[r2SCAN+D4] C6H8O2N3Cl in P2_1/c, monoclinic: volume per atom = 9.8 Å³ per atom [experimental value: volume 10.38 Å³/atom (298 K, diffraction)]
[HSE06 hybrid DFT] wolframite indium tantalate in P2/c, monoclinic: volume per atom = 12.1 Å³ per atom [experimental value: volume 11.98 Å³/atom (diffraction)]
[r2SCAN+U] LaMoO3 in Pnma: volume per atom = 13.5 Å³ per atom
[r2SCAN meta-GGA] AlNaP in C2/m, monoclinic: volume per atom = 21.6 Å³ per atom
[r2SCAN+D4] ikunolite (Bi4S3): volume per atom = 28.9 Å³ per atom [experimental value: volume 27.83 Å³/atom (diffraction)]
[r2SCAN meta-GGA] MgRu2Sc3 in P4/mmm, tetragonal: volume per atom = 18.9 Å³ per atom
[r2SCAN+rVV10] LiTcO4 in I-4: volume per atom = 18.6 Å³ per atom
[r2SCAN meta-GGA] KAlH4 in P4/mmm: volume per atom = 11.8 Å³ per atom [experimental value: KAlH4 (I41/a): volume 15.62 Å³/atom (diffraction)]